{"compound": "B3CHf2Zr4", "space_group": "C2", "method": "r²SCAN", "N(E) within ~0.4 eV of EF [states/eV per atom]": 0.533, "highest Γ-point phonon frequency of the simulation cell [1/cm]": 586.4, "formation energy referenced to the Immm phases of HfZr2C2 and HfZr2B2 [meV per atom]": -2.295}
{"compound": "Cu2NbRu", "space_group": "P4/mmm", "method": "r²SCAN", "ΔHf [eV atom⁻¹]": 0.0}
{"compound": "AlBaCuSi2", "space_group": "I-4m2", "method": "LDA (VWN)", "calculated bandgap [eV]": 0.0}
{"compound": "Fe5Ga2Ni", "space_group": "I4/mmm", "system": "-3% biaxial strain in the (100) plane", "method": "PBEsol", "wavenumber of the lowest-lying optical phonon at the Brillouin zone centre (negative if imaginary) [1/cm]": 117.2}
{"compound": "IrRu2W", "space_group": "P4/mmm", "method": "r²SCAN", "resistivity–mean free path product in the basal plane [10⁻¹⁶ Ω m²]": 7.477, "c-axis resistivity–mean free path product [10⁻¹⁶ Ω m²]": 8.030}
{"compound": "CoSi2", "space_group": "I4/mcm", "system": "at 6 GPa", "method": "GFN1-xTB (tight binding)", "volume [Å³ per atom]": 13, "experiment": "CoSi2 (Fm-3m) at ambient pressure: volume = 12.87 Å³/atom (diffraction)"}
{"compound": "In2Al3N5", "space_group": "R3m", "system": "at 10 GPa", "method": "r²SCAN", "static εr": 9}
{"compound": "MoNi2Pt2", "space_group": "C2/m", "method": "HSE06", "wavenumber of the lowest-lying optical phonon at the Brillouin zone centre (negative if imaginary) [1/cm]": 146.0}
{"compound": "BiLaNa2S3Te", "space_group": "Pm", "system": "-0.5% uniaxial strain along [001]", "method": "GW (G0W0@r²SCAN)", "calculated bandgap [eV]": 2.8}
{"compound": "Al2GaInSb4", "space_group": "P-42m", "method": "PBEsol on HSE06 bands + SOC", "μn (directional avg., T = 300 K) [cm2/V·s]": 2871, "basal-plane electron mobility at 300 K [cm2/V·s]": 2660, "c-axis electron mobility μn (300 K) [cm2/V·s]": 3294, "directionally averaged hole mobility at 300 K [cm2/V·s]": 467.7, "hole drift mobility μp (⊥ c, T = 300 K) [cm2/V·s]": 459.7, "mobility of holes in the c direction at 300 K [cm2/V·s]": 483.9}
{"compound": "C2NiSc", "space_group": "Amm2", "method": "PBEsol", "transverse sound velocity vt of the polycrystalline aggregate [km/s]": 4.537, "Debye temperature (elastic) [K]": 688.8}
{"compound": "roquesite (CuInS2)", "method": "PET-OMat-S (machine-learned potential)", "volume [Å³ per atom]": 22, "experiment": "volume = 21.22 Å³/atom (diffraction)"}